Simulation summary

compound & space group & method & result & expt. \\
\hline
YbSiO$_3$ & C2/c & DFT (r2SCAN) & shear modulus μ 48 GPa; elastic modulus 123 GPa & - \\
Ta$_2$S & P4/nmm & r2SCAN+rVV10 & atomic volume 16.9 Å3/atom & Ta2S (Pbcm): volume = 17.35 Å³/atom (diffraction) \\
Tm2Te3 & Fddd & DFT (r2SCAN) & bulk modulus B$_0$ 36 GPa & - \\
Ba$_{31}$O$_{30}$(OH)Br & I4mm & DFT (r2SCAN) & heat of formation -2.70 eV/atom & - \\
CsNaUS$_3$ & Cmcm & hybrid DFT (HSE06) & theoretical minimum direct band gap 2.75 eV & - \\
LaBiSe (110) surface & P4/nmm & r2SCAN+rVV10 & specific surface energy 0.73 J/m2 & - \\
FeSi-type ruthenium monosilicide (110) surface & P2$_1$3 & DFT (r2SCAN) & specific surface energy 2.38 J/m2 & - \\
La$_2$NS & Fd$\bar{3}$m & DFT (r2SCAN) & heat of formation -1.99 eV/atom & - \\